Simulation summary

We ran PBEsol on HfSi3C4 [R3m] and found that its lowest q = 0 optical phonon frequency ν_opt (minus sign if imaginary) is 48.31 cm-1.
We ran PBEsol on chalcopyrite CdSiP2 (P = 2 GPa) and found that its lowest q = 0 optical phonon frequency ν_opt (minus sign if imaginary) is 60.15 cm-1, its Tr(κL)/3 at 300 K is 11.93 W/(m·K), its phonon thermal conductivity κph in the plane normal to c at 300 K is 12.48 W/(m·K), its κL along the c axis at 300 K is 10.82 W/(m·K) and its directionally averaged lattice thermal conductivity at 300 K without isotope scattering is 12.28 W/(m·K). In the lab, CdSiP2 (I-42d) at ambient pressure shows a thermal conductivity of 13.6 W/(m K) (295 K). In the lab, CdSiP2 (chalcopyrite, I-42d) at ambient pressure shows a thermal conductivity of 13.6 W/(m K) (single crystal).